Computed values

Crystal	Space group	Case	Functional	Remark	Result	observed
Hf₂ZrO₆	#139	-	r2SCAN	doubtful	hole effective mass mh* harmonically averaged over directions 0.711 m₀	-
HfMoCN	P3m1	-	MACE-MPA-0 (machine-learned potential)	doubtful: it relaxed to a cell whose proportions differ from the given one's by over 8%	C44 108.2 GPa	-
CuSO₄	#216	-	HSE06	-	calculated E_gap 0.0 eV	-
ScNiSb	#216	in the LuNiSb lattice	PBE	-	magnetic moment 0.0 μB/atom	-
LuNbP2I2	Pm	+4.5% biaxial strain in the (100) plane, other dimensions held	PBE+D3(BJ)	-	E(ε) − E(0) 30.44 meV/atom; average of the two in-plane principal stresses (tension taken as positive) 3.866 GPa	-
SnZnTe₂	#166	at 1 GPa	RPBE	-	DOS within ~0.2 eV of EF 0.250 states/eV per atom; average Fermi velocity 6.477 10⁵ m/s	-
Ti₂Cd	#139	at 1.5 GPa	PBEsol	-	unit-cell parameter a 2.802 Å; c 13.21 Å; theoretical density 6.666 g/cm³; average distance from each atom to its closest neighbor 2.790 Å; mean bond length between the Cd site and its 12 nearest neighbours 2.970 Å	Ti2Cd (I4/mmm) at ambient pressure: a = 2.865, c = 13.42 Å (diffraction)
HfSiC₂	#186	-	WC	-	formation energy from the elements -0.1 eV per atom	-
Mg₃SSeTe	#156	+1% axial strain in the [112̄0] direction	PBE	-	hole effective mass mh* harmonically averaged over directions 0.476 m₀; E(ε) − E(0) 0.374 meV/atom; tension-positive uniaxial stress 0.434 GPa	-
ZrTiH₂	#47	+3% [010] uniaxial strain, lateral dimensions fixed	r2SCAN	-	DOS within ~0.2 eV of EF 0.493 states/eV per atom; average Fermi velocity 3.170 10⁵ m/s	-
Ga₂AlN₃	#15	-	PBE	-	calculated smallest direct gap 1.536 eV	Ga2AlN3 (alloy, P63mc): band gap 4.09 eV (film, photoluminescence peak)
ZrPbS₄	#156	-	PBE0@PBE	-	calculated smallest direct gap 1.826 eV	-
TaWTi₆C₈	#10	-	PBEsol	-	minimum distance from C to its nearest neighbors 2.141 Å; first-shell C bond distance (max.) 2.186 Å	-
Sc₂Se₂Te	-	two-dimensional structure, +2.4% in-plane biaxial strain	MACE-MPA-0+D3(BJ) (machine-learned potential)	-	E(ε) − E(0) 9.176 meV/atom; mean normal membrane stress (tension positive) 2.172 N/m	-
InSbNAs	#160	-	HSE03	-	calculated smallest direct gap 0.851 eV	-
NaBiTi2O6	R3	-	LDA	-	calculated E_gap 2.7 eV	Na0.5Bi0.5TiO3 (alloy, R3c): optical gap 3.03 eV (ceramic, direct-gap Tauc extrapolation, UV-visible Tauc plot)
Hf₂TiN₃	#71	-	PBEsol	-	DOS within ~0.2 eV of EF 0.368 states/eV per atom	-
wurtzite CdS	#186	under biaxial strain of +1% in the (0001) plane	PBE	-	E(ε) − E(0) 1.454 meV/atom; average of the two in-plane principal stresses (tension taken as positive) 0.884 GPa	-
Ni₃Ag₃Sn₂	#25	+1.6% [001] uniaxial strain, lateral dimensions fixed	LDA	-	DOS within ~0.2 eV of EF 0.628 states/eV per atom	-
PtCo₃Ge₂Si₂	#6	-	r2SCAN	-	formation energy from the elements -0.3 eV per atom	-
PtHgPb	Imma	-	LDA	-	cell volume per atom 21 Å^3/atom	-
VTa₂NbC₄	#25	-	PET-OMAD-S (machine-learned potential)	-	formation energy from the elements -0.6 eV per atom	-
HfSn₃Se₈	#65	at 2 GPa	PBEsol	-	unit-cell parameter a 10.24 Å; b lattice parameter 11.14 Å; c 5.142 Å; theoretical density 6.606 g/cm³; average distance from each atom to its closest neighbor 2.768 Å; minimum distance from Se to its nearest neighbors 2.607 Å	-
ZrSSe	-	two-dimensional structure, +1% in-plane biaxial strain	LDA	-	hole effective mass mh* harmonically averaged over directions 0.187 m₀; E(ε) − E(0) 2.272 meV/atom; mean normal membrane stress (tension positive) 0.914 N/m	-